ordered AlP<sub>0.5</sub>Sb<sub>0.5</sub> (P3m1, No. 156), on the lattice of Al2AsSb / DFT-PBE (remark: without LO-TO splitting) / highest phonon wavenumber at q = 0 (without LO–TO splitting): 372 cm-1
O<sub>6</sub>Pb<sub>2</sub>SnZr (R3m, No. 160) / SevenNet-l3i5 (machine-learned potential) (remark: without LO-TO splitting) / highest phonon wavenumber at q = 0 (without LO–TO splitting): 734 cm-1
orthorhombic NiSi (Pnma, No. 62), +3% biaxial strain in the (001) plane, other dimensions held / DFT-PBE (remark: without LO-TO splitting) / highest phonon wavenumber at q = 0 (without LO–TO splitting): 360 cm-1; vs experiment: NiSi (Pnma): highest zone-centre phonon 398 cm⁻¹ (film, Raman scattering at room temperature)
ordered HgS<sub>0.5</sub>Se<sub>0.5</sub> (P3m1, No. 156) / DFT-r2SCAN (remark: without LO-TO splitting) / highest phonon wavenumber at q = 0 (without LO–TO splitting): 240 cm-1